{"formula": "La₂CrNiO₆", "sg": "Fm3̄m", "xc": "MACE-MPA-0 (machine-learned potential)", "remark": "without LO-TO splitting", "highest-frequency Γ mode without LO–TO splitting [cm-1]": 593}
{"formula": "SrHf7", "sg": "Pmm2", "xc": "DFT-PBE", "remark": "without LO-TO splitting", "highest-frequency Γ mode without LO–TO splitting [cm-1]": 176}
{"formula": "ordered TiPtSi₀.₅Ge₀.₅", "sg": "P4̄m2", "case": "-2.4% strain applied along the [100] axis", "xc": "DFT-r2SCAN", "remark": "without LO-TO splitting", "highest-frequency Γ mode without LO–TO splitting [cm-1]": 340}
{"formula": "InSbSTe2", "sg": "R3m", "xc": "SevenNet-0+D3(BJ) (machine-learned potential)", "remark": "without LO-TO splitting", "highest-frequency Γ mode without LO–TO splitting [cm-1]": 207}
{"formula": "YSc2N3", "sg": "I4/mmm", "case": "+0.8% biaxial strain in the (001) plane", "xc": "DFT-r2SCAN", "remark": "without LO-TO splitting", "highest-frequency Γ mode without LO–TO splitting [cm-1]": 606}
{"formula": "La₂ScAlO₆", "sg": "R3̄", "case": "-0.8% isotropic strain within the (0001) plane", "xc": "DFT-PBEsol", "remark": "without LO-TO splitting", "highest-frequency Γ mode without LO–TO splitting [cm-1]": 734}
{"formula": "ordered Ge₀.₃₇₅Si₀.₆₂₅", "sg": "Cmm2", "case": "6 GPa", "xc": "GFN1-xTB (tight binding)", "remark": "without LO-TO splitting", "highest-frequency Γ mode without LO–TO splitting [cm-1]": 489}
{"formula": "rock-salt ScBi", "sg": "Fm-3m", "xc": "DFT-PBE", "remark": "without LO-TO splitting", "highest-frequency Γ mode without LO–TO splitting [cm-1]": 183}
{"formula": "HgZn2SeTe2", "sg": "P3m1", "case": "at 6 GPa", "xc": "Stillinger-Weber (force field)", "remark": "without LO-TO splitting", "highest-frequency Γ mode without LO–TO splitting [cm-1]": 328}
{"formula": "ordered HfMo₀.₅W₀.₅Si₄", "sg": "C222", "xc": "MACE-MPA-0 (machine-learned potential)", "remark": "without LO-TO splitting", "highest-frequency Γ mode without LO–TO splitting [cm-1]": 341}
{"formula": "ordered Si₀.₁₂₅Ge₀.₈₇₅", "sg": "P4̄3m", "case": "-1% isotropic strain within the (110) plane", "xc": "GFN1-xTB (tight binding)", "remark": "without LO-TO splitting", "highest-frequency Γ mode without LO–TO splitting [cm-1]": 320}
{"formula": "CsAlSe₂", "sg": "Fd3̄m", "xc": "MACE-MPA-0 (machine-learned potential)", "remark": "without LO-TO splitting", "highest-frequency Γ mode without LO–TO splitting [cm-1]": 334}
{"formula": "ordered W₀.₅Mo₀.₅Se₀.₅Te₁.₅", "sg": "P3m1", "case": "-2.25% isotropic strain within the (0001) plane", "xc": "rev-vdW-DF2", "remark": "without LO-TO splitting", "highest-frequency Γ mode without LO–TO splitting [cm-1]": 315}
{"formula": "La₃Co₂", "sg": "R3̄", "xc": "PET-OMat-S (machine-learned potential)", "remark": "without LO-TO splitting", "highest-frequency Γ mode without LO–TO splitting [cm-1]": 136}
{"formula": "wurtzite AlP", "case": "-2.4% isotropic strain within the (112̄0) plane", "xc": "MACE-MPA-0+D3(BJ) (machine-learned potential)", "remark": "without LO-TO splitting", "highest-frequency Γ mode without LO–TO splitting [cm-1]": 435}
{"formula": "ScV₂N₂I", "sg": "P6̄m2", "xc": "PET-MAD-S 1.6 (machine-learned potential)", "remark": "without LO-TO splitting", "highest-frequency Γ mode without LO–TO splitting [cm-1]": 467}
{"formula": "ordered RuGe₀.₂₅Si₀.₇₅", "sg": "R3", "case": "+3.6% equibiaxial strain in (112̄0), other strain components zero", "xc": "PET-MAD-S 1.6+D3(BJ) (machine-learned potential)", "remark": "without LO-TO splitting", "highest-frequency Γ mode without LO–TO splitting [cm-1]": 392}
{"formula": "Co₄Ag₃Al₇", "sg": "P3m1", "xc": "SevenNet-l3i5 (machine-learned potential)", "remark": "without LO-TO splitting", "highest-frequency Γ mode without LO–TO splitting [cm-1]": 397}
{"formula": "Li7VO6", "sg": "R3", "xc": "DFT-PBEsol", "remark": "without LO-TO splitting", "highest-frequency Γ mode without LO–TO splitting [cm-1]": 700}
{"formula": "CaF2-type CoSi₂", "case": "5 GPa", "xc": "PET-OMat-S (machine-learned potential)", "remark": "without LO-TO splitting", "highest-frequency Γ mode without LO–TO splitting [cm-1]": 355}
{"formula": "ordered AlSe₀.₇₅S₀.₂₅", "sg": "P3m1", "case": "+1.6% equibiaxial strain in (0001), other strain components zero", "xc": "PBE+D3(BJ)", "remark": "without LO-TO splitting", "highest-frequency Γ mode without LO–TO splitting [cm-1]": 462}
{"formula": "PbSe", "case": "freestanding sheet, using the SnSe cell parameters", "xc": "DFT-r2SCAN", "remark": "doubtful: it relaxed to a cell whose proportions differ from the given one's by over 8%; without LO-TO splitting", "highest-frequency Γ mode without LO–TO splitting [cm-1]": 178}
{"formula": "4H-SiC", "case": "-2.4% isotropic strain within the (0001) plane", "xc": "DFT-PBEsol", "remark": "without LO-TO splitting", "highest-frequency Γ mode without LO–TO splitting [cm-1]": 932, "experimental value": "unstrained SiC (3-layer polytype, F-43m): highest zone-centre phonon 795 cm⁻¹ (Raman)"}
{"formula": "Bi₂Te₂Se", "sg": "R3̄m", "case": "-3% isotropic strain within the (0001) plane", "xc": "SevenNet-0+D3(BJ) (machine-learned potential)", "remark": "without LO-TO splitting", "highest-frequency Γ mode without LO–TO splitting [cm-1]": 151, "experimental value": "unstrained Bi2Te2Se (R-3m): highest zone-centre phonon 157.7 cm⁻¹ (8 K, Raman scattering)"}
{"formula": "CaMgS2", "sg": "R-3m", "case": "on the lattice of SrMgS2", "xc": "DFT-PBEsol", "remark": "without LO-TO splitting", "highest-frequency Γ mode without LO–TO splitting [cm-1]": 287}
{"formula": "La₂NClI₂", "sg": "P4̄m2", "xc": "SevenNet-l3i5 (machine-learned potential)", "remark": "without LO-TO splitting", "highest-frequency Γ mode without LO–TO splitting [cm-1]": 295}
{"formula": "omeiite (OsAs2)", "sg": "Pnnm", "case": "+1.5% biaxial strain in the (010) plane, other dimensions held", "xc": "DFT (LDA)", "remark": "without LO-TO splitting", "highest-frequency Γ mode without LO–TO splitting [cm-1]": 313}
{"formula": "ScInN2", "sg": "P4/mmm", "xc": "MACE-MPA-0 (machine-learned potential)", "remark": "without LO-TO splitting", "highest-frequency Γ mode without LO–TO splitting [cm-1]": 467}
{"formula": "ordered Mg₀.₅Cd₀.₂₅Zn₀.₂₅S", "sg": "I4̄2m", "xc": "PET-MAD-S 1.6 (machine-learned potential)", "remark": "without LO-TO splitting", "highest-frequency Γ mode without LO–TO splitting [cm-1]": 352}
{"formula": "CaCl2-type CaBr₂", "xc": "DFT-PBEsol", "remark": "without LO-TO splitting", "highest-frequency Γ mode without LO–TO splitting [cm-1]": 211}
{"formula": "O3-type NaCrS₂", "xc": "DFT-PBEsol", "remark": "without LO-TO splitting", "highest-frequency Γ mode without LO–TO splitting [cm-1]": 321}
{"formula": "beta-CuCl", "case": "+1% isotropic strain within the (0001) plane", "xc": "SevenNet-l3i5 (machine-learned potential)", "remark": "without LO-TO splitting", "highest-frequency Γ mode without LO–TO splitting [cm-1]": 232, "experimental value": "unstrained CuCl (F-43m): highest zone-centre phonon 173 cm⁻¹ (single crystal, 80 K, Raman)"}